{"compound": "gallium sulfide (GaS)", "space_group": "R-3m", "system": "Fe_S, 1 out of 26", "method": "TM", "remark": "doubtful: it includes the strain energy of another functional's geometry", "substitution energy [eV]": 4.64}
{"compound": "intermetallic Ti3NbPt12", "space_group": "P4/mmm", "system": "Va_Ti^0 (site 2 of 2), supercell size: 32 atoms, reference: pure elements", "method": "DFT (PBEsol)", "formation energy [eV]": 2.64}
{"compound": "intermetallic La2Co3Ir", "space_group": "R-3m", "method": "PBEsol+SOC", "remark": "doubtful: it includes the strain energy of another functional's geometry", "mixing enthalpy with respect to Fd-3m LaIr2 and Fd-3m LaCo2 [meV/atom]": -42.08}
{"compound": "ZrNbSe2Te2", "space_group": "P2/m", "system": "Bi_Te, 1 out of 8", "method": "rVV10", "near-Fermi-level density of states (DOS, window half-width ≈ 0.4 eV) [states/eV per atom]": 0.605}
{"compound": "LaTaN2O", "space_group": "P21/m", "system": "Ge_N (4-fold site), 1 out of 12", "experiment": "undoped LaTaN2O (C2/m): band gap = 1.99 eV (powder, diffuse reflectance)", "method": "HSE06 hybrid DFT", "calculated widest DOS gap near the Fermi level EF [eV]": 1.115, "calculated HOMO-LUMO gap [eV]": 1.115, "total spin moment per cell [μ_B]": 1, "maximum spin magnetic moment on a single atom [μ_B]": 0.293}
{"compound": "Zr4FeGa", "space_group": "P4/mcc", "system": "(110) surface, 4.6 Å film", "method": "HISS", "E_vac − EF [eV]": 3.42}
{"compound": "ordered Mg0.2Zn0.8S0.8Se0.2", "space_group": "Imm2", "system": "Al_Mg, 1 out of 5", "method": "HSE06 hybrid DFT", "calculated widest DOS gap near the Fermi level EF [eV]": 2.887, "calculated HOMO-LUMO gap [eV]": 0.000}
{"compound": "InGa2BP4", "space_group": "R3m", "system": "Zn substituting for Ga (site 2 of 2), 1 in 8", "method": "PBEsol+D3", "calculated widest DOS gap near the Fermi level EF [eV]": 0.283, "calculated HOMO-LUMO gap [eV]": 0.000}
{"compound": "WSSe", "space_group": "Pmma", "system": "sheet, 2 layers", "method": "HSE06+D3(BJ)", "me* [m₀]": 0.39}
{"compound": "intermetallic RuNi4Al5(1 0 1) surface", "space_group": "P4/m", "system": "10.7 Å thick layer", "method": "DFT-LDA", "near-Fermi-level density of states (DOS, window half-width ≈ 0.2 eV) [states/eV per atom]": 0.517}
{"compound": "intermetallic PdSn5", "space_group": "Fmmm", "system": "Zn_Pd, 1 out of 4", "method": "HSE06 hybrid DFT", "remark": "doubtful: it includes the strain energy of another functional's geometry", "substitution energy [eV]": 1.57}
{"compound": "Be2Zn3SSe4", "space_group": "Cm", "system": "(010) surface, 3.8 Å film", "method": "DFT (PBEsol)", "surface energy γ [J/m²]": 0.36}